crystal & space group & system & method & result & experiment \\
\hline
K2C2 & I41/acd & - & r²SCAN & volume 26.3 Å³/atom & volume 26.00 Å³/atom (diffraction) \\
In$_2$CaTe$_4$ & I422 & - & r²SCAN & net magnetic moment μ 0.00 Bohr magnetons per atom & - \\
RbOH·2H2O & Pmm2 & - & r2SCAN+rVV10 & ρ 2.76 g/cm^3; energy relative to competing phases 52 meV atom⁻¹; cohesive energy (E$_{coh}$) 3.55 eV/atom & - \\
Mn$_2$CuLi$_3$Te$_4$ & P$\bar{4}$2m & - & r²SCAN & ρ 4.58 g/cm^3; energy relative to competing phases 96 meV atom⁻¹; cohesive energy (E$_{coh}$) 3.10 eV/atom & - \\
ZrBe$_2$Ca$_2$N$_4$ & P2$_1$/c & compare: mixture & RPBE & volume calculated with the RPBE functional 12.01 Å³/atom; RPBE formation energy -1.070 eV/atom & - \\
GaAlN2 & P3m1 & - & GGA-PBE & E$_{form}$ -0.90 eV/atom & - \\
Fe$_3$Rb$_4$Cl$_{12}$ & R$\bar{3}$m & - & r2SCAN+U+rVV10 fit to orders, Monte Carlo & Néel point from a spin-model fit to magnetic orders 132 K & - \\
CoTl$_2$I$_4$ & P2$_1$ & - & r²SCAN & net magnetic moment μ 0.00 Bohr magnetons per atom & - \\
AuTlCl$_2$ & Pnma & - & r2SCAN+rVV10 & net magnetic moment μ 0.00 Bohr magnetons per atom & - \\
SnBr$_2$ & Pnma & - & HSE06 & calculated smallest direct gap 3.57 eV & band gap 3.4 eV \\
Cu3ScSe3 & R-3 & - & r²SCAN & E$_{form}$ -0.78 eV/atom & - \\
Sb2OSe2 & C2/m & - & vdW-DF-cx & net magnetic moment μ 0.00 Bohr magnetons per atom & - \\